Calculated properties

Ca2(O2)(OH)2 in R-3m, (0001) surface / r²SCAN / ionization potential 3.8 eV
LiIn₅Se₄S₄ in F4̄3m, cubic / r²SCAN+rVV10 / density 5.14 g/cm³ / energy above competing phases 23 meV/atom / cohesive energy 3.52 eV/atom
Mn₂FeAl₄Si₂ (109) surface in I4/mmm, tetragonal, without spin polarization / r²SCAN (remark: may be polar) / surface energy 2.4 J/m²
CsK₃Si₂As₄ in C2/m, monoclinic / r²SCAN+rVV10 / volume 31 Å³ per atom
MoNi₂₀Zn₂B₆ in F4̄3m, cubic / r²SCAN / volume 10 Å³ per atom
Li₂Mg₂Hg₃Al₂S₉ (001) surface in P1, triclinic / r²SCAN+rVV10 / surface energy 0.7 J/m²
Tl₂In₂SiS₆ (110) surface in I4/mcm, tetragonal / r²SCAN+rVV10 / surface energy 0.3 J/m²
BeSiO3 in Ibam / HSE / calculated band gap 7.5 eV
ZnBeGe2N4 in I-4 / r²SCAN / density 5.55 g/cm³ / energy above competing phases 38 meV/atom
Mn₂Rh₂Sb (011̄1) surface in P3̄m1, trigonal / RPBE / adsorption energy of O by RPBE -0.29 eV / adsorption energy of CO by RPBE -1.41 eV / adsorption energy of O less that of CO by RPBE 1.12 eV
Ca5V4O15 in P321, (10-13) surface / r²SCAN / ionization potential 7.2 eV
Zr₃Mo₂Ga₃B (112̄0) surface in P6₃/mcm, hexagonal / GGA-PBEsol / work function 4.2 eV
TiN in P6₃/mmc, hexagonal / r²SCAN / volume 10 Å³ per atom [expt.: TiN (Fm-3m): volume 9.51 Å³/atom (diffraction)]
Zr2TiPb2C2 in R-3m / r²SCAN / density 8.77 g/cm³ / energy above competing phases 121 meV/atom / cohesive energy 5.90 eV/atom / states at Fermi level 0.34 per eV per atom
ReCo₃Ni₂ in P6̄2m, hexagonal / r²SCAN / density 11.79 g/cm³ / energy above competing phases 94 meV/atom / cohesive energy 5.12 eV/atom / states at Fermi level 0.51 per eV per atom
SrMn4(PO4)6 in R-3 / HSE / strongest infrared line in HSE06 965 cm⁻¹ / strength of the strongest infrared line in HSE06 13900 km/mol per formula unit / strength per volume of all the infrared lines in HSE06 124.19 km/mol per Å³ / share of the strongest infrared line in the strength of all, in HSE06 27 % / highest vibration at Γ, without the longitudinal shift, in HSE06 1220 cm⁻¹
SnTaO₃ in C2, monoclinic / r²SCAN / volume 17 Å³ per atom [expt.: SnTaO3 (Pm-3m): volume 11.68 Å³/atom (diffraction)]
LiAl₅Te₈ (010) surface in C2, monoclinic / r²SCAN+rVV10 / surface energy 0.5 J/m²
SiSe in Cmcm, orthorhombic / HSE / calculated band gap 0.5 eV
Li₂ScSiN₃ in C2/m, monoclinic / r²SCAN / net moment 0.0 μB per atom
BiAsO₄ in C2/c, monoclinic / r²SCAN+rVV10 / energy of formation -1.4 eV per atom [expt.: BiAsO4 (phase not stated): formation enthalpy -795.21 kJ/mol (298.15 K)]
KNi₂AlO₆ in P6₃/m, hexagonal / r²SCAN+U / volume 13 Å³ per atom
Ti₂SiSeS in P4/nmm, tetragonal / r²SCAN / energy of formation -1.2 eV per atom
Ca₃Cu₄WO₈ in R3̄m, rhombohedral / HSE / calculated band gap 2.2 eV
Li₁₈(AsO₅)(AsO₄)₅ in P1, triclinic / r²SCAN+rVV10 / calculated band gap 3.9 eV
LiSr₂TcO₆ in I4/m, tetragonal / DD-r²SCANH with spin-orbit coupling / excess of the least direct gap over the band gap by DD-r2SCANH 0.02 eV
Li₂ZrN₂ in P3̄m1, trigonal / HSE / calculated band gap 2.8 eV
ZrSn3O8 in P21212 / GGA-PBEsol / shear modulus 75 GPa / Young's modulus 197 GPa
InGa₂S₄ in Imm2, orthorhombic, start: r²SCAN / G₀W₀@r²SCAN / least direct gap by G0W0 from r2SCAN 3.40 eV / excess of the least direct gap over the band gap by G0W0 from r2SCAN 0.08 eV
CoMnO₂ in I4̄2d, tetragonal / r²SCAN+U / free energy of adsorbed OH 0.56 eV
Nd₂Rh₂Al in Immm, orthorhombic / r²SCAN / shear modulus 25 GPa / Young's modulus 69 GPa
Zn2PtRu3O12 in Cmmm, (100) surface, slab: large / r²SCAN / adsorption energy of H2O by r2SCAN -0.61 eV / adsorption energy of NH3 by r2SCAN -2.20 eV / adsorption energy of H2O less that of NH3 by r2SCAN 1.60 eV